PBE0 predicts that SnGeSi2O8 (Cmm2, No. 35) has a calculated largest gap near E_F of 5.127 eV and a calculated highest occupied to lowest unoccupied eigenvalue gap of 5.127 eV. DFT (LDA) predicts that Hg2GeO4 (Fddd, No. 70) has a calculated largest gap near E_F of 1.015 eV and a calculated highest occupied to lowest unoccupied eigenvalue gap of 1.015 eV. DFT-r2SCAN gives a neutral missing O atom (site 1 of 3) in silicon dioxide (SiO2) (Imma, No. 74) (supercell of 36 atoms) a calculated largest gap near E_F of 5.792 eV and a calculated highest occupied to lowest unoccupied eigenvalue gap of 5.792 eV. Experiment gives undoped SiO2 (quartz, P3121) a band gap of 9.0 eV (approximate). DFT-PBEsol gives TaNbO5 (Pmc21) a calculated largest gap near E_F of 1.818 eV and a calculated highest occupied to lowest unoccupied eigenvalue gap of 1.818 eV. DFT-PBEsol predicts that BeZnS2 (P3m1, No. 156) (ε_biaxial = -3%, strain plane (0001)) has a calculated largest gap near E_F of 2.677 eV and a calculated highest occupied to lowest unoccupied eigenvalue gap of 2.677 eV. HSEsol predicts that In at the Cd position (site 2 of 3) in CdZnTe2 (P3m1, No. 156) (16.7% In substitution) (remark: doubtful: the moment doesn't fit the electron count, so bands are partly filled on this k-mesh) has a calculated largest gap near E_F of 0.438 eV, a calculated highest occupied to lowest unoccupied eigenvalue gap of 0.000 eV, a total spin magnetic moment of the cell of 0.556 μB and a maximum local spin moment of 0.143 μB. DFT-PBE predicts that Cd at the Al position (site 1 of 2) in Ga3AlAs4 (Cm, No. 8) (site fraction 1/4) has a calculated largest gap near E_F of 0.447 eV and a calculated highest occupied to lowest unoccupied eigenvalue gap of 0.000 eV. In experiments on Ga0.75Al0.25As (alloy, F-43m), the band gap is 1.81 eV (film, 300 K, direct, reflectivity). DFT-r2SCAN gives Te substituting for Sb in orthorhombic ZnSb (Pbca) (1 in 16) a calculated largest gap near E_F of 0.283 eV and a calculated highest occupied to lowest unoccupied eigenvalue gap of 0.000 eV. Experiment gives undoped ZnSb (Pbca) a band gap of 0.5 eV. DFT-HSE06 gives Mg3S2Se (P-3m1, No. 164) a calculated largest gap near E_F of 2.992 eV and a calculated highest occupied to lowest unoccupied eigenvalue gap of 2.992 eV. PW91 gives Mg2CdZnO4 (Pm, No. 6) a calculated largest gap near E_F of 1.167 eV and a calculated highest occupied to lowest unoccupied eigenvalue gap of 1.167 eV. HSEsol gives N at the O position (site 4 of 4) in BST50 (BaSrTi2O6) (Amm2, No. 38) (16.7% N substitution) a calculated largest gap near E_F of 0.444 eV, a calculated highest occupied to lowest unoccupied eigenvalue gap of 0.000 eV, a total spin magnetic moment of the cell of 1 μB and a maximum local spin moment of 0.567 μB. Experimentally, Ba0.5Sr0.5TiO3 (alloy, Pm-3m) has an optical gap of 3.05 eV (film, spin-coated at 5500 rpm on Si(100), annealed 850 C, reflectance Tauc plot). PBE0@PBE predicts that Zn substituting for Hg in cinnabar (HgS) (P3221) (1 in 12) has a calculated largest gap near E_F of 2.505 eV and a calculated highest occupied to lowest unoccupied eigenvalue gap of 2.505 eV. Measurements on undoped HgS (P3221) find a band gap of 2.0 eV.